- γ-Ge3N4 [Fd-3m], ε_[001] = -2%, uniaxial: GGA-PBEsol calculated direct band gap 1.927 eV
- wurtzite-derived Zn2PN3, ε_[100] = +2%, uniaxial: HSE06 hybrid DFT calculated direct band gap 4.931 eV
- LiAgGa2S4 [I-42m], +1.2% biaxial strain in the (001) plane: r2SCAN meta-GGA calculated direct band gap 1.835 eV
- Cs2LiInCl6 [P-3m1], uniaxial [1-100] strain of +1.5%, laterally clamped: HSE06 hybrid DFT calculated direct band gap 5.091 eV, E(ε) − E(0) 0.458 meV per atom, stress along the uniaxial loading direction (positive for tension) 0.313 GPa
- In4Ga2P3As3 [P3m1], at 4 GPa: PBE0 calculated direct band gap 1.736 eV
- AgCaSbO4 [I-4]: HSE06 hybrid DFT (remark: doubtful: it relaxed to a cell whose proportions differ from the given one's by over 8%) calculated direct band gap 3.079 eV, direction-averaged hole mass mh (harmonic mean) 6.161 m_0
- ZrPtGe [F-43m]: HSEsol calculated direct band gap 2.447 eV
- Ga2AsPSe6Te2 [P1]: HSE06 hybrid DFT calculated direct band gap 1.365 eV
- CuPt-ordered Ga2PAs [R3m]: GGA-PBEsol calculated direct band gap 0.942 eV; vs measured: GaP0.5As0.5 (alloy, F-43m): smallest direct gap 2.04 eV (polycrystal, 1e+17 carriers per cm³, 300 K, electroreflectance)
- Al4SiC4 [P63mc], -1.5% (0001) biaxial strain: DD-PBE0 calculated direct band gap 2.679 eV; vs measured: unstrained Al4SiC4 (hexagonal wurtzite-type Al4SiC4, P63mc): smallest direct gap 3.2 eV (phase modulated spectroscopic ellipsometry)
- ScCl3 [Pm-3m]: r2SCAN meta-GGA calculated direct band gap 3.650 eV
- AgCu2PS4 [I-42m]: HISS calculated direct band gap 3.141 eV
- Sb2O3 [P21/c], -2.4% (010) biaxial strain: r2SCAN+D3(BJ) (remark: doubtful: it relaxed to a cell whose proportions differ from the given one's by over 8%) calculated direct band gap 2.930 eV; vs measured: unstrained Sb2O3 (orthorhombic, Pccn): optical gap 3.3 eV
- Mg2Cd2HgTe5 [R3m]: HLE17 calculated direct band gap 1.059 eV
- Cd2Al2S2Se3 [P-3m1], same cell size and shape as Mg2Al2S2Se3: HSEsol calculated direct band gap 1.714 eV
- Sc2SeTe2 [R-3m]: DFT-LDA (remark: doubtful: the gap is so narrow that the bands may be crossed or inverted) calculated direct band gap 0.879 eV
- Bi12SnO20 [I23], ε_[111] = -3.6%, uniaxial: HSE06 hybrid DFT calculated direct band gap 4.017 eV, E(ε) − E(0) 4.570 meV per atom, stress along the uniaxial loading direction (positive for tension) -2.477 GPa
- wurtzite ZnO: AM05 calculated direct band gap 1.006 eV; vs measured: band gap 3.3 eV (adamantine, 300 K)
- Y2C3N6 [C2/m], -4.5% (001) biaxial strain: DFT-LDA calculated direct band gap 2.354 eV
- ScGaAlN3 [I4mm], at 7.5 GPa: DFT-LDA calculated direct band gap 0.596 eV
- AlTe [R3m]: HSE06+D3(BJ) calculated direct band gap 2.437 eV
- RuGa3 [P42/mnm]: HISS calculated direct band gap 1.398 eV
- chalcopyrite ZnSiP2 [I-42d], ε_biax = +1.5% in the (001) plane, all other strains zero: SOGGA11 calculated direct band gap 0.787 eV; vs measured: unstrained ZnSiP2 (chalcopyrite, I-42d): smallest direct gap 2.98 eV (A transition, pseudodirect material)
- tolovkite (IrSbS) [P213]: DFT-LDA calculated direct band gap 1.536 eV